Simulation summary

## orthorhombic AgGaSTe in Aem2
GGA-PBE results
volume: 27 Å³/atom

## BaAl2SnO6 in R3
MACE-MPA-0 (machine-learned potential) results
volume: 12 Å³/atom

## orthorhombic ordered Si0.5Sn0.5 in Pmma
DFT-LDA results
volume: 26 Å³/atom

## rock-salt rubidium bromide in Fm-3m
DFT-LDA results
volume: 37 Å³/atom
experiment: volume 40.65 Å³/atom (diffraction)